Computed values

| crystal | space group | lab value | functional | volume [Å³/atom] |
|---|---|---|---|---|
| hcp Hf | P63/mmc | volume = 22.38 Å³/atom (diffraction) | DFT-PBE | 22 |